[MACE-MPA-0 (machine-learned potential)] ordered In0.5Al0.5P0.5Sb0.5 (space group #115): bulk modulus B0 = 58 GPa
[PBE] Cu3Au-type Ni3Pt: bulk modulus B0 = 204 GPa
[PBEsol] Y3AlN4 (space group P3m1), on the lattice of In3AlN4: bulk modulus B0 = 195 GPa
[SevenNet-l3i5 (machine-learned potential)] sodium metaborate (NaBO2) (space group #14): bulk modulus B0 = 38 GPa
[PBEsol] vanadium monoselenide (VSe) (space group #225) (remark: not the ground state): bulk modulus B0 = 80 GPa
[MACE-MPA-0 (machine-learned potential)] Nb2Se5 (space group I4/mmm): bulk modulus B0 = 33 GPa
[MACE-MPA-0 (machine-learned potential)] rock-salt scandium nitride: bulk modulus B0 = 192 GPa; vs measured: bulk modulus 221 GPa (powder, synchrotron XRD in a diamond anvil cell to 53.9 GPa)
[MACE-MPA-0 (machine-learned potential)] ordered Ba0.5Sr0.5ZrO3 (space group #25): bulk modulus B0 = 143 GPa